| Compound | Space group | Functional | Remark | Average volume per atom [Å^3/atom] | experiment |
|---|---|---|---|---|---|
| SrMgZnCuSi<sub>2</sub> | C2/m | PET-OMat-S (machine-learned potential) | - | 19 | - |
| cubic trivanadium silicide | - | MS1 | - | 13 | volume = 13.15 Å³/atom (diffraction) |
| RhPt<sub>2</sub>Sn<sub>4</sub> | C2/m | DFT-r2SCAN | - | 21 | - |
| Pd<sub>4</sub>Au<sub>3</sub> | Immm | DFT-PBEsol | - | 16 | - |
| TiBrClI | P2<sub>1</sub>/m | rev-vdW-DF2 | - | 29 | - |
| AgRh3Ni4Pt | Cm | DFT-r2SCAN | - | 13 | - |
| RbSnCl2I | P21/m | DFT-r2SCAN | - | 37 | - |
| Cs2BiF6 | Fm-3m | DFT-PBEsol | - | 22 | - |
| RaZnPF | P4/nmm | r2SCAN+D4 | - | 21 | - |
| Zr4RuPt3Ge4 | Pm | DFT-r2SCAN | - | 17 | - |
| Hf3ZrSe6Te2 | Cm | r2SCAN+D3(BJ) | - | 27 | - |
| BiSb<sub>5</sub>Se<sub>4</sub>S<sub>2</sub>Te<sub>3</sub> | P1 | rev-vdW-DF2 | - | 29 | - |
| ordered Hf<sub>2</sub>Ta<sub>0.5</sub>Nb<sub>0.5</sub>Se<sub>3</sub>Te<sub>3</sub> | P1 | rVV10 | - | 28 | - |
| Pt<sub>4</sub>Mg<sub>5</sub>Ga | C2/m | DFT-PBEsol | - | 18 | - |
| silver selenate | Fddd | DFT-HSE06 | - | 15 | volume = 14.60 Å³/atom (diffraction) |
| NbCrPt<sub>14</sub> | P-1 | DFT-r2SCAN | doubtful | 15 | - |
| ordered Hf<sub>2</sub>Fe<sub>2</sub>IrRhAl<sub>0.5</sub>In<sub>1.5</sub> | Fmm2 | DFT-HSE06 | - | 16 | - |
| Zr2TaSi2 | P4/mbm | MS-B86bl | - | 18 | - |
| Mo<sub>6</sub>CoRh | Pm-3 | DFT-PBEsol | - | 15 | - |
| Mg<sub>5</sub>Sb | Cmmm | DFT-r2SCAN | - | 23 | - |
| La₂HfRuAs₂O₂ | P-4m2 | MACE-MPA-0 (machine-learned potential) | - | 19 | - |
| ScInGaAlAs<sub>4</sub> | Pm | SevenNet-l3i5 (machine-learned potential) | - | 26 | - |
| FeCoNi<sub>2</sub> | P-3m1 | PET-OMat-S (machine-learned potential) | - | 11 | - |
| ordered Ag<sub>2</sub>Si<sub>0.5</sub>Ge<sub>0.5</sub>S<sub>3</sub> | P2<sub>1</sub> | DFT-HSE06 | - | 22 | - |
| LiDySe<sub>2</sub> | R-3m | DFT-r2SCAN | - | 23 | - |
| TiHfCN | P4/mmm | DFT-r2SCAN | - | 11 | - |
| MgLu2B6 | P6/mmm | TM | - | 11 | - |
| BiSbAs2Se2 | C2/m | rev-vdW-DF2 | - | 27 | - |
| Zr<sub>2</sub>TiV<sub>3</sub>N<sub>8</sub> | Cm | DFT-PBEsol | - | 10 | - |
| PbCaTe<sub>2</sub> | P4/mmm | DFT-PBEsol | - | 32 | - |
| ordered Ga<sub>0.25</sub>Al<sub>0.75</sub>P<sub>0.75</sub>As<sub>0.25</sub> | P3m1 | DFT-HSE06 | - | 21 | - |
| CaNbRh<sub>2</sub> | P4/mmm | DFT-r2SCAN | - | 18 | - |